Computed values

- CuZn2AlSe4 (I-4), (1 0 3) surface plane: r²SCAN surface energy 0.55 J/m²
- Ti4NbGe3 (P-31m), spin-orbit: if heavy: r²SCAN logarithmic mean energy of the phonons that couple in r2SCAN, with any correction for spin-orbit coupling 19.8 meV, London penetration depth without defects in r2SCAN, with any correction for spin-orbit coupling 108 nm, coherence length without defects in r2SCAN, with any correction for spin-orbit coupling 549 nm, product of λ and the phonons' mean square energy 213 meV²
- GdIrIn (P-62m): r²SCAN volume 21.6 Å³ per atom
- Pb2Sb2O7 (Ima2): r2SCANh net moment 0.00 μB per atom
- LiSc3O4 (Pm-3m): r2SCAN, harmonic lowest optical phonon at Γ (negative if imaginary) by r2SCAN 225 cm⁻¹, highest phonon at Γ without the LO shift by r2SCAN 521 cm⁻¹, lowest phonon among the waves that double the cell (negative if imaginary) by r2SCAN 160 cm⁻¹, most imaginary phonon (negative, or 0 if there is none) by r2SCAN 0 cm⁻¹, top of the phonon spectrum by r2SCAN 521 cm⁻¹, mean phonon frequency by r2SCAN 351 cm⁻¹
- Lu3CuO6 (P-1): r2SCAN+U (remark: without LO-TO splitting) top optical phonon 647 cm⁻¹
- V4O5(PO4)2 (P1), gap: HSE06, wavelength: 365, thickness: 500: r2SCAN+U with independent particles and HSE06's gap spread of the onset of absorption between polarisations 0.08 eV, absorption coefficient at 365 nm 9.36 per μm, limiting solar efficiency of a film 500 nm thick 7.9 %, electronic permittivity by independent particles 4.67
- TlSr2BiO6 (C2/m): r²SCAN volume 14.9 Å³ per atom
- In2S3 (I4_1md): r2SCAN+rVV10 energy of formation -0.66 eV per atom [experiment: In2S3 (I41/amd): formation enthalpy = -356 kJ/mol, or -0.738 eV/atom]
- LiTiS2 (R3m): DFT-LDA volume 15.2 Å³ per atom [experiment: LiTiS2 (P-3m1): volume = 16.03 Å³/atom (diffraction)]
- ordered CdTe0.5S0.5 (P3m1): r2SCAN+rVV10 bulk modulus 50 GPa
- MgBeSi2P4 (I-4): HSE calculated band gap 1.97 eV
- Mg2Si2As3P (C2): Boltzmann equation in r2SCAN share of the lattice thermal conductivity that is tunnelling between modes at 300 K by the Boltzmann equation in r2SCAN 0.00 %, ratio of the best direction's lattice thermal conductivity to the worst's at 300 K by the Boltzmann equation in r2SCAN 1.07, lattice thermal conductivity in its worst direction at 300 K by the Boltzmann equation in r2SCAN 17.03 W/(m K), mean width of the phonons, as a share of their frequency, at 300 K by the Boltzmann equation in r2SCAN 0.60 %, mean lattice thermal conductivity in r2SCAN at 300 K 17.7 W/(m K)
- ordered Mg0.5Hg0.5F2 (P2_1/c), (1 0 -1) surface plane: r²SCAN surface energy 0.65 J/m²
- HfTi4N4 (I4/m), (3 1 0) surface plane: r²SCAN surface energy 1.61 J/m²
- chalcopyrite AgGaSe2 (I-42d): r2SCAN+rVV10 Debye mean of the sound speeds 1.81 km/s, highest sound speed in any direction 4.03 km/s, lowest sound speed in any direction 1.34 km/s, acoustic impedance of a polycrystal 21.3 MRayl, least lattice thermal conductivity at 300 K by Cahill's model 0.44 W/(m K)